DFT results

Calculations on NiTa2O6 [Cmmm, no. 65] with mBJ (remark: not the ground state) yield a largest single-site spin moment (m_max) of 1.802 μB. Experimentally, NiTa2O6 (P42/mnm) has an ordered moment of 1.93 μB (for Ni, at 2 K, by neutron diffraction, on a powder). With r2SCAN, we obtain for NaCl [R3m, no. 160] (under biaxial strain of +3% in the (11-20) plane) an average volume per atom of 29.6 Å³ per atom. When unstrained NaCl (Fm-3m) is measured, the volume is 22.43 Å³/atom (298 K, diffraction). With PBEsol, we obtain for B2 FeSi (remark: doubtful) a DOS near EF (about ±0.2 eV) of 0.321 states/eV per atom and a Fermi velocity averaged over the Fermi surface of 1.595 10⁵ m/s. With MS-B86bl, we obtain for BaNdMn2O5 [P4/mmm, no. 123] a magnetic moment of 1.26 μB per atom. Calculations on Sc4RuNi2Zn [R-3m] with PBEsol yield a single-crystal elastic constant C44 of 53.46 GPa, a Voigt-Reuss-Hill Poisson ratio ν_VRH of 0.301, a vL (polycrystal) of 5.565 km/s, a transverse acoustic velocity vT in polycrystalline form of 2.969 km/s and a Debye temperature from elastic constants of 391.1 K. With r2SCAN, we obtain for ZnTi2O4 [Cmcm, no. 63] (remark: doubtful: the average over energy may be far from the value at the Fermi level itself, and can even change the other way) a DOS near EF (about ±0.4 eV) of 0.409 states/eV per atom. Calculations on half-Heusler NdNiBi with HSE06 yield a calculated bandgap energy of 0.00 eV. With WC, we obtain for a 2D sheet of WMoS3Se (remark: doubtful) a reciprocal of the direction-averaged inverse hole effective mass of 0.483 m_0. Calculations on Y4ZnPdAu2Al8 [Cm] (+3% uniaxial strain along [001]) with PET-OMat-S (machine-learned potential) yield an average volume per atom of 19.7 Å³ per atom. With PBEsol, we obtain for CdHgV2O6 [P1] a total energy with respect to the P1 configuration with 100% unlike-atom pairs of 26.01 meV atom⁻¹. With HSE06, we obtain for La2SnN2Se2 [I4/mmm, no. 139] a mass density of 6.987 g cm⁻³, an average nearest-neighbor distance ⟨dNN⟩ of 2.479 Å, a lattice parameter a of 4.201 Å, a c of 15.69 Å and a mean distance between the tin site and the 4 closest atoms of 2.101 Å. Calculations on Pb3MoO6 [C2/m, no. 12] with EV93 yield a calculated bandgap energy of 1.13 eV. With HSE06, we obtain for Rb2TaNbO6 [Imm2, no. 44] (shear strain of +2.25% between the [010] and [100] directions) an average nearest-neighbor distance ⟨dNN⟩ of 2.078 Å, a shortest O–neighbor distance in the first coordination shell of 1.856 Å and a maximum distance from O to its first-shell neighbors of 2.006 Å. With PBEsol, we obtain for Ti5NbCo6 [Immm] a Debye temperature from elastic constants of 395.0 K. With r2SCAN, we obtain for MnFe4Pt15 [P4/mmm, no. 123] a mass density of 18.00 g cm⁻³, an average nearest-neighbor distance ⟨dNN⟩ of 2.743 Å, a lattice parameter a of 3.893 Å, a c of 19.51 Å and a mean distance between the platinum site and the 12 closest atoms of 2.755 Å. With TM, we obtain for Cd2InVAs4 [I-4, no. 82] (under biaxial strain of -0.75% in the (001) plane) a DOS near EF (about ±0.2 eV) of 0.129 states/eV per atom. With MACE-MPA-0 (machine-learned potential), we obtain for ordered Cs1.5Na1.5As [P3m1, no. 156] a single-crystal elastic constant C44 of 4.73 GPa, a Voigt-Reuss-Hill Poisson ratio ν_VRH of 0.226, a vL (polycrystal) of 2.270 km/s, a transverse acoustic velocity vT in polycrystalline form of 1.351 km/s and a Debye temperature from elastic constants of 129.6 K. Calculations on Pt4Zr4CN [C2/m, no. 12] with PBEsol yield a mass density of 11.20 g cm⁻³, an average nearest-neighbor distance ⟨dNN⟩ of 2.312 Å, a lattice parameter a of 19.50 Å, a b lattice parameter of 2.872 Å, a c of 6.279 Å and a conventional unit cell angle β of 98.94 degrees. With PET-MAD-S 1.6 (machine-learned potential), we obtain for Ta3Sb [Pm-3n, no. 223] an average volume per atom of 18.3 Å³ per atom. Experiment gives it a volume of 18.24 Å³/atom (diffraction). With rev-vdW-DF2, we obtain for LaFCl2 [P6_3/mmc, no. 194] an average volume per atom of 24.0 Å³ per atom. Calculations on Y3ScGa4O12 [Pm, no. 6] (constrained to the Y3ScAl4O12 lattice) with r2SCAN yield a Debye temperature from elastic constants of 640.8 K. With HSE06, we obtain for La4RuAu3 [Pmm2, no. 25] a calculated bandgap energy of 0.00 eV. With rigid-ion Morse (force field), we obtain for TiGeO4 [Cm] (remark: doubtful: it relaxed to a cell whose proportions differ from the given one's by over 8%) an average volume per atom of 11.6 Å³ per atom. Calculations on Hf4Si2GeZn [P-6m2, no. 187] with PET-MAD-S 1.6 (machine-learned potential) (remark: without LO-TO splitting) yield a highest-frequency Γ mode without LO–TO splitting of 389 cm⁻¹. With PBEsol, we obtain for B7As3Sb4 [R3] (-2.4% biaxial strain in the (0001) plane) an average volume per atom of 15.3 Å³ per atom. Calculations on In5AlN3P3 [P3m1, no. 156] with PET-OMAD-S (machine-learned potential) yield a single-crystal elastic constant C44 of 29.80 GPa, a Voigt-Reuss-Hill Poisson ratio ν_VRH of 0.323, an empirically predicted hardness HV of 5.465 GPa, a vL (polycrystal) of 5.119 km/s, a transverse acoustic velocity vT in polycrystalline form of 2.617 km/s and a Debye temperature from elastic constants of 325.6 K. Calculations on Ta2CrFe [P4_2/mmc, no. 131] with r2SCAN yield a mass density of 13.49 g cm⁻³, an average nearest-neighbor distance ⟨dNN⟩ of 2.658 Å, a lattice parameter a of 6.137 Å and a c of 6.143 Å. Calculations on Sc4BiSe3 [Pmmm, no. 47] with r2SCAN yield a lattice parameter a of 3.950 Å, a b lattice parameter of 5.633 Å, a c of 7.951 Å, a mass density of 5.874 g cm⁻³, an average nearest-neighbor distance ⟨dNN⟩ of 2.752 Å and a shortest Bi–neighbor distance in the first coordination shell of 2.816 Å. With PBEsol, we obtain for MnRhAsO [Pmmn, no. 59] (parallel spin configuration) a magnetic moment of 1.07 μB per atom. Calculations on orthorhombic CsPbBr3 [Pnma] (-1% biaxial strain in the (010) plane) with r2SCAN yield an electron band mass of 0.71 m_0. With PBEsol, we obtain for Co2Pt [Cmcm, no. 63] (uniaxial strain ε = -2.4% along [100]) a calculated bandgap energy of 0.00 eV. Calculations on LiMgFeO3 [Imm2] (-0.75% uniaxial strain along [001]) with HSE06 yield a calculated bandgap energy of 3.41 eV.